{"compound": "antifluorite Rb2Se", "space_group": "Fm-3m", "measured": "volume 42.97 Å³/atom (diffraction)", "method": "r2SCAN+D3(BJ)-ATM", "volume [Å³ per atom]": 42.5}
{"compound": "Ta2Mo3Co3", "space_group": "Amm2", "system": "under 7.5 GPa", "method": "EAM (force field)", "volume [Å³ per atom]": 14.0}
{"compound": "Hf3TaSe7Te", "space_group": "P3m1", "method": "rVV10", "volume [Å³ per atom]": 25.6}
{"compound": "In3GaN4", "space_group": "P3m1", "system": "+1.6% uniaxial strain along [0001]", "method": "GFN1-xTB (tight binding)", "volume [Å³ per atom]": 16.2}
{"compound": "CsAg2In2As3", "space_group": "P-4m2", "system": "+1.5% biaxial strain in the (001) plane", "method": "SevenNet-0 (machine-learned potential)", "volume [Å³ per atom]": 28.5}
{"compound": "wurtzite Si0.5Ge0.5", "method": "GFN1-xTB (tight binding)", "volume [Å³ per atom]": 23.2}
{"compound": "ZrC", "space_group": "P63mc", "measured": "ZrC (Fm-3m): volume 12.98 Å³/atom (298 K, diffraction)", "method": "MACE-MPA-0 (machine-learned potential)", "volume [Å³ per atom]": 15.3}
{"compound": "Ta3Al3C5", "space_group": "P63/mmc", "method": "GGA-PBE", "volume [Å³ per atom]": 11.2}
{"compound": "ordered W0.5Mo0.5", "space_group": "Cmmm", "system": "(010)-plane biaxial strain: -2%", "method": "PET-OMat-S (machine-learned potential)", "volume [Å³ per atom]": 15.6}
{"compound": "ordered Sn0.1Si0.4Ge0.5", "space_group": "I-4", "system": "-0.5% axial strain in the [001] direction", "method": "r²SCAN", "volume [Å³ per atom]": 22.5}
{"compound": "Cs3LuF3Br3", "space_group": "R3m", "system": "under 1 GPa", "method": "PET-OMat-S (machine-learned potential)", "volume [Å³ per atom]": 32.0}
{"compound": "Ni3Pt", "space_group": "R-3m", "method": "PET-OMat-S (machine-learned potential)", "volume [Å³ per atom]": 12.3}
{"compound": "BiVO4", "space_group": "Pbcn", "measured": "volume 13.46 Å³/atom (diffraction)", "method": "GGA-PBE", "volume [Å³ per atom]": 13.8}
{"compound": "Co3Fe", "space_group": "Pm-3m", "method": "GGA-PBEsol", "volume [Å³ per atom]": 10.6}
{"compound": "CoPt2Ni", "space_group": "Cmmm", "method": "GGA-PBEsol", "remark": "not the ground state", "volume [Å³ per atom]": 12.8}
{"compound": "trigonal IrTe2", "measured": "IrTe2 (C2): volume 23.77 Å³/atom (100 K, diffraction)", "method": "r2SCAN+D3(BJ)", "volume [Å³ per atom]": 24.2}